LuScGe2 (lutetium scandium germanide) (space group Pmmn)
functional: r2SCAN
volume per atom: 20.0 Å3/atom

X2-Y2SiO5
functional: r2SCAN
phononic thermal conductivity κph parallel to the crystallographic a axis at 300 K from the BTE at the r2SCAN level: 3.68 W/m-K
lattice thermal cond. κ_latt ∥ b (T = 300 K, r2SCAN, Boltzmann eq.): 3.95 W/m-K
κL,c(300 K) from DFT (r2SCAN) + phonon BTE: 3.64 W/m-K
Λ50 at 300 K (phonon BTE, r2SCAN): 27.8 nm
lattice contribution to the thermal conductivity at 300 K (directional average, single isotope per element, r2SCAN + BTE): 3.75 W/m-K
four-phonon scattering rate of heat-carrying phonons normalized to their total rate at 300 K (Boltzmann equation, r2SCAN functional): 7.3 %
observed: thermal conductivity 3.5 W/(m K) (polycrystal, 295 K, approximate measured value quoted from Tian 2016), thermal conductivity 4.4 W/(m K) (monoclinic C2/c, single crystal, 303 K, undoped)